When ordered Mg0.25Cd0.25Zn0.5O in R3m is calculated with vdW-DF-C09 (remark: doubtful: it includes the strain energy of another functional's geometry), the formation energy is -1.88 eV atom⁻¹. We ran SevenNet-0 (machine-learned potential) on RuIrNi2Al4 in R-3m (remark: without LO-TO splitting) and found that its highest optical phonon frequency at Γ is 289 1/cm. When SnO in Pmn21 (+1% biaxial strain in the (010) plane) is calculated with PBE+D3(BJ), the E_strain is 0.551 meV/atom and the average in-plane stress (tensile positive) is 0.683 GPa. When TiNb2Mo3N6 in P3m1 is calculated with PET-OMAD-S (machine-learned potential), the C44 is 231.3 GPa, the Voigt-Reuss-Hill Poisson ratio ν_VRH is 0.251, the v_L (polycrystal) is 8.311 km s⁻¹, the transverse elastic wave velocity in the polycrystal is 4.793 km s⁻¹ and the Debye temperature from elastic constants is 735.0 K. When LiCd5O3F5 in R3m (+1% biaxial strain in the (0001) plane, other dimensions held) is calculated with PBEsol, the mean distance to the closest neighbouring atom is 2.165 angstrom, the shortest center-to-vertex distance in the O coordination polyhedron is 2.146 angstrom and the longest O–neighbour distance in the first coordination sphere is 2.253 angstrom. When GdFe6Sn6 in P6/mmm is calculated with PBE+U, the maximum local spin moment is 7.000 Bohr magnetons. Measurements on unstrained CdS (P63mc) find a volume of 25.12 Å³/atom (diffraction). When wurtzite cadmium sulfide in P63mc (-2.4% biaxial strain in the (0001) plane) is calculated with WC, the atomic volume is 24.0 Å³/atom. Measurements on unstrained Cu2O (cuprite, Pn-3m) find a band gap of 2.0 eV. We ran HSE06 on cuprite (cuprous oxide) (+6.75% shear strain between [001] and [110]) and found that its computed E_g (direct) is 1.881 eV. We ran PBE+D3(BJ) on CuScI3Br in Cm (on the lattice of CuGaI3Br) and found that its mean distance to the closest neighbouring atom is 2.682 angstrom and its Sc-site bond length averaged over the 6 nearest neighbours is 2.800 angstrom. When CdSc2PbO6 in P-6m2 is calculated with MACE-MPA-0 (machine-learned potential), the C11 is 158.3 GPa, the C12 is 189.2 GPa, the C13 is 83.57 GPa, the C33 is 110.9 GPa and the C44 is 34.31 GPa. When PbSi2C3 in P3m1 is calculated with r2SCAN+D3(BJ), the computed E_g (direct) is 1.198 eV. We ran PBE on a two-dimensional (2D) nanosheet of HfSeTe (+2.4% biaxial strain in its plane) (remark: without LO-TO splitting) and found that its highest optical phonon frequency at Γ is 193 1/cm.